First-principles data

Formula  Symmetry  System  Method  Remark  Result  lab value
AgCu  C2/m  -  r2SCAN  -  density of states within about 0.2 eV of the Fermi level 0.281 states/eV per atom; mean Fermi velocity 10.44 10⁵ m/s  -
TaCu  R-3m  (10-10) surface, 4.8 Å film  PBE  -  density of states within about 0.2 eV of the Fermi level 0.884 states/eV per atom  -
BaZnOS(100)  Cmcm  film thickness 5.9 Å  PBEsol  -  surface energy 0.8 J/m²  -
NaLuS2  R-3m  As_S defect, 1 out of 14  PBEsol  -  net spin moment of the cell 0.998 μB; largest spin moment on one atom 0.254 μB  -
GaAl3O6  R3  Si_Al defect (site 3 of 3), Si doping level: 8.33%  LDA  -  theoretical widest gap near the Fermi level 4.334 eV; theoretical gap between filled and empty levels 0.000 eV  GaAl3O6 (alloy, R-3c): band gap 7.88 eV (film, XPS energy-loss onset)
Cd2ZnSTe2(010)  Imm2  film thickness 6.5 Å  LDA  -  electron affinity 4.4 eV  -
C54-TiSi2(010)  -  film thickness 8.2 Å  PET-OMat-S (machine-learned potential)  -  surface energy 1.9 J/m²  -
Ga2Al3As2P3  Cm  -  PBE  -  hole mass (harmonic mean over directions) 0.355 m_e; highest zone-centre vibration of the computed cell 426.2 cm⁻¹  -
BaBiO2Cl(100)  Cmcm  film thickness 11.6 Å  PBEsol+D3(BJ)  -  theoretical smallest direct gap 1.832 eV  bulk BaBiO2Cl (Cmcm): band gap 3.71 eV (powder, UV-vis diffuse reflectance)
HfZrO4  I41/a  O_i (q = 0) defect, simulation box of 24 atoms  PBEsol  -  largest shift of a host atom 0.674 Å  -
Mg3Pt2Al  Fd-3m  Cu_Pt defect, 1 out of 8  PBEsol  -  density of states within about 0.4 eV of the Fermi level 0.365 states/eV per atom  -
Ti4MoN5(100)  C2/m  film thickness 8.6 Å  PBEsol  -  surface energy 3.0 J/m²  -
wurtzite AlN  P63mc  (10-10) surface, 10.8 Å film  PBE  -  surface energy 2.1 J/m²  -
L10 MnGa(110)  P4/mmm  film thickness 3.8 Å  r2SCAN  -  work function 4.4 eV  -
HfGeZr2O8  P-42m  -  AM05  doubtful: it includes the strain energy of another functional's geometry  energy of mixing from HfZrO4 and GeZrO4 in the Pban structure -37.43 meV/atom  -
Pb3HfZrTiO9  Cm  -  WC  doubtful: it includes the strain energy of another functional's geometry  energy of mixing from Pb3Zr2TiO9 and Pb3Hf2TiO9 in the Cm structure 0.278 meV/atom  -